With PBEsol, we obtain for a (1 0 0) slab of ordered MnSi0.5Ge0.5 in P21 (13.7 Å thin film) a D(E) averaged from about 0.2 eV below to about 0.2 eV above E_F of 0.625 states/eV per atom, a degree of spin polarisation around E_F of -30.57 % and a largest on-site spin moment of 2.704 μB.

With PBE, we obtain for a neutral vacant Al site (Vac_{Al}) in Al2Na2SiGe in P4mm (24-atom supercell) an avg. 1NN radial relaxation around the defect (+ outward, − inward) of -0.027 Å and a maximum displacement of a host atom from its unrelaxed position of 0.080 Å.

Calculations on a (1 1 0) slab of zincblende gallium(III) antimonide in F-43m (4.4 Å thin film) with PBE yield an E_surf of 0.36 J/m^2.

Calculations on Sb substituting for S in Pt3S2Se4 in C2/m (1 in 6) with PBE+D3(BJ) (remark: doubtful: the average over energy may be far from the value at the Fermi level itself, and can even change the other way) yield a D(E) averaged from about 0.4 eV below to about 0.4 eV above E_F of 0.224 states/eV per atom.

Calculations on a free-standing 2D crystal of ordered SnS0.5Se1.5 in Pm (1-layer) with PBE+D3(BJ) (remark: doubtful) yield a CBM depth below vacuum of 5.30 eV.

With PBE, we obtain for Ag3CuHf2Sc2 in I4mm a theoretical E_gap of 0.00 eV.

Calculations on a (11-20) slab of cesium monoxide (Cs2O) in R-3m (10.7 Å thin film) with LDA yield an IP of 2.43 eV.

Calculations on a (10-10) slab of w-boron nitride in P63mc (11.0 Å thin film) with non-SCC DFTB+LJ (tight binding) yield an E_surf of 1.16 J/m^2.

With PBEsol, we obtain for a substitutional Pt atom (Pt_{Au}) in fcc gold (1/27 substitution) a unit-cell edge length a of 4.073 Å, a ⟨d_NN⟩ (dopant site, 12-fold coordination) of 2.868 Å and a relative change in mean atomic volume of -0.493 %.

Calculations on the (001) surface of rock-salt AgCl in Fm-3m (8.4 Å film) with LDA (remark: doubtful: it includes the strain energy of another functional's geometry) yield an E_surf of 0.40 J/m^2.

With PET-OMat-S (machine-learned potential), we obtain for a substitutional Mn impurity at the Nb site (Mn_{Nb}) in AlCoNbTa in F-43m (1/8 substitution) a ΔE_sub of -1.84 eV.

Calculations on CsRbZn2Br6 in P-6m2 with RPBE yield an electron effective mass of 0.36 m₀.

With r²SCAN+D3(BJ)-ATM, we obtain for a neutral vacant O site (Vac_{O}) (4-fold site) in NbLaBa2O6 in C2/m (relative to the pure elements, supercell of 40 atoms) (remark: doubtful: it includes the strain energy of another functional's geometry) a formation energy of 6.77 eV.

With vdW-DF-C09, we obtain for a (0 0 1) slab of CuAg in C2/m (8.6 Å thin film) a work function of 4.49 eV.

With PET-OMAD-S (machine-learned potential), we obtain for Pb2Pd in I4/mcm an atomic volume of 23.0 Å3/atom. As measured, it has a volume of 22.95 Å³/atom (diffraction).

With PBE, we obtain for neutral H at an interstitial site (H_{i}) in GaCCl in P-3m1 (24-atom supercell) a D(E) averaged from about 0.4 eV below to about 0.4 eV above E_F of 0.127 states/eV per atom.